Computed values

Formula, Space group, System, Functional, Result, experiment
orthorhombic ZrMoGeSi3, "Amm2, no. 38", -, vdW-DF, average volume per atom 16.3 A^3/atom, -
monoclinic Hf2TiVO8, "Pm, no. 6", +0.75% (010) biaxial strain, PBEsol, longest Hf–neighbour distance in the first coordination sphere 2.163 Å; lattice strain Δd/d0 of the (010) planes -0.584 %, -
Al2SeS, P-3m1, -, PBE+D3(BJ), compression modulus 33 GPa, -
spinel CuGa2O4, Fd-3m, -, PBEsol, density 6.119 g/cc; nearest-neighbor distance averaged over all atoms 1.975 Å; lattice parameter along the a axis 8.338 Å; average nearest-neighbor distance at the 4-coordinate Cu site 1.967 Å, "density 6.17 g/cm³ (spinel, X-ray density), a = 8.31 Å (spinel)"
rhombohedral In3Ga2P5, "R3m, no. 160", -, PBEsol, lattice parameter along the a axis 4.030 Å; c-axis lattice parameter 49.59 Å; density 4.563 g/cc; nearest-neighbor distance averaged over all atoms 2.438 Å, -
monoclinic Ta5WN6, "Cm, no. 8", -, r2SCAN, average volume per atom 11.3 A^3/atom, -
rhombohedral ZnIn2SiO6, "R-3, no. 148", -, PBE, density 6.430 g/cc; nearest-neighbor distance averaged over all atoms 1.912 Å; lattice parameter along the a axis 5.335 Å; c-axis lattice parameter 13.17 Å; average nearest-neighbor distance at the 6-coordinate Si site 1.823 Å, -
trigonal SnPb5Si2, "P3m1, no. 156", -, PET-OMat-S (machine-learned potential), average volume per atom 36.0 A^3/atom, -
hcp Cd, -, under 2 GPa pressure, LDA, average volume per atom 19.9 A^3/atom, Cd (P63/mmc) at ambient pressure: volume 21.59 Å³/atom (diffraction)
MnFeP2, Pmn21, -, r2SCAN, magnetic moment per atom 0.42 Bohr magnetons per atom, -
LaCo3B4O12, R32, -, LDA, average electron effective mass 1.74 m₀, -
monoclinic Ca4CrO6, "C2/c, no. 15", -, r2SCAN, maximum local spin moment 1.990 μ_B, -